Calculated properties

SbCl5 (P63/mmc), scheme: TS, parts: molecules by PBE+TS -> volume in PBE+TS 33.49 Å³ per atom, lattice energy in PBE+TS 49.5 kJ/mol [experimental value: volume 31.50 Å³/atom (diffraction)]
orthorhombic phosphorus trichloride (PCl3) (Pnma), scheme: TS, parts: molecules by PBE+TS -> volume in PBE+TS 31.28 Å³ per atom, lattice energy in PBE+TS 39.3 kJ/mol